Simulation summary

copper platinum cobalt oxide CuPt3Co4O8 (R-3m) | DFT (PBEsol) | computed Eg: 0.00 eV
intermetallic Mg7In2Ga2 (C2/m), (100) surface plane, 6.8-Å-thick slab | WC | computed Eg: 0.00 eV
intermetallic SrCa3Zn (Cm) | hybrid DFT (HSE06) | computed Eg: 0.00 eV
YRhPdZn (F-43m), (110) surface, 11.4 Å film | hybrid DFT (HSE06) | computed Eg: 0.00 eV
intermetallic AgCu2AuSn2 (Cmcm) | DFT (PBEsol) | computed Eg: 0.00 eV
Ge2Si7C (R3m) | hybrid DFT (HSE06) | computed Eg: 0.00 eV
YB2C (Pbam), (100) surface plane, 13.4-Å-thick slab | DFT (r2SCAN) | computed Eg: 0.00 eV
CaBiS2Br (C2/m) | hybrid DFT (HSE06) | computed Eg: 2.70 eV
intermetallic CoCu2Al (C2/m), (010) surface plane, 6.7-Å-thick slab | hybrid DFT (HSE06) | computed Eg: 0.00 eV
CdSnO2 (P21/m) | HSE12 | computed Eg: 1.81 eV
CaMgY2, (110) film, about 8 Å thick (on the ordered crystal's own axes), with Ba for the outermost Ca | hybrid DFT (HSE06) | computed Eg: 0.00 eV
intermetallic HfPdAgIn (F-43m), (110) surface plane, 7.0-Å-thick slab | DFT (r2SCAN) | computed Eg: 0.00 eV
tungsten molybdenum tin sulfide WMo2SnS8 (Pm), 2D sheet, 1 ML | mBEEF (remark: doubtful: so small a gap may close between the k-points) | computed Eg: 0.05 eV
TiNi2Cu (Pmmn), (001) surface, 13.1 Å film | hybrid DFT (HSE06) | computed Eg: 0.00 eV
strontium palladium germanide Sr3Pd2Ge4, (110)-oriented slab, thickness ≈ 8 Å, indices referred to the ordered cell | hybrid DFT (HSE06) | computed Eg: 0.00 eV
zirconium cobalt germanide ZrCoGe (Pnma) | HSEsol | computed Eg: 0.00 eV
Nb2CuAl3 (P63/mmc) | hybrid DFT (HSE06) | computed Eg: 0.00 eV
intermetallic BaSrAu4, (100)-oriented slab, t_film ≈ 7 Å, surface ∥ parent {11-20}_hex, Ag replacing the outermost Au | vdW-DF-C09 | computed Eg: 0.00 eV
In2AsSb (I-42d) | CAM-B3LYP | computed Eg: 2.27 eV; vs experimental value: InAs0.50Sb0.50 (alloy, zinc blende, F-43m): band gap 0.11 eV (film, 5 K, magneto-infrared transmission)
Sn4GeS4Se6 (Cm), 2D sheet, 1 ML | HISS | computed Eg: 1.57 eV
intermetallic Hf2IrAl3 (P63/mmc) | DFT (r2SCAN) | computed Eg: 0.00 eV
Fr2NbSeBr5 (I4mm) | hybrid DFT (HSE06) | computed Eg: 2.40 eV
ruthenium germanide Ru3Ge (P63/mmc) | hybrid DFT (HSE06) | computed Eg: 0.00 eV
copper bismuth sulfide CuBiS2 (R-3m), (11-20) surface plane, 8.3-Å-thick slab | rVV10 | computed Eg: 1.48 eV; vs experimental value: bulk CuBiS2 (Pnma): band gap 1.65 eV (approximate value)
YPd2Sb, (11-20) film, about 11 Å thick (on the ordered crystal's own axes), with Au for the outermost Pd | hybrid DFT (HSE06) | computed Eg: 0.00 eV
Ba2TbSbO6 (Fm-3m), (110) surface, 6.0 Å film | HSEsol | computed Eg: 3.15 eV
intermetallic LaAu2ZnGa2 (P-3m1), (10-10) surface plane, 11.4-Å-thick slab | r2SCAN+SOC | computed Eg: 0.00 eV
Nb6Mo5Al (Immm) | DFT (r2SCAN) | computed Eg: 0.00 eV
RhCo3 (Pm-3m), (311) surface, 5.4 Å film | DFT (PBEsol) | computed Eg: 0.00 eV
copper antimonide Cu5Sb (C2/m) | r2SCAN+SOC | computed Eg: 0.00 eV
intermetallic ScAl2 (P6/mmm), (11-20) surface plane, 8.9-Å-thick slab | hybrid DFT (HSE06) | computed Eg: 0.00 eV; vs experimental value: bulk ScAl2 (C15 (Cu2Mg type), Fd-3m): band gap 0 eV (a metal, no gap)
intermetallic RuRh8, (100)-oriented slab, parent-cubic {110} orientation, thickness of about 8 Å, with replacement of the outermost rhodium by cobalt | hybrid DFT (HSE06) | computed Eg: 0.00 eV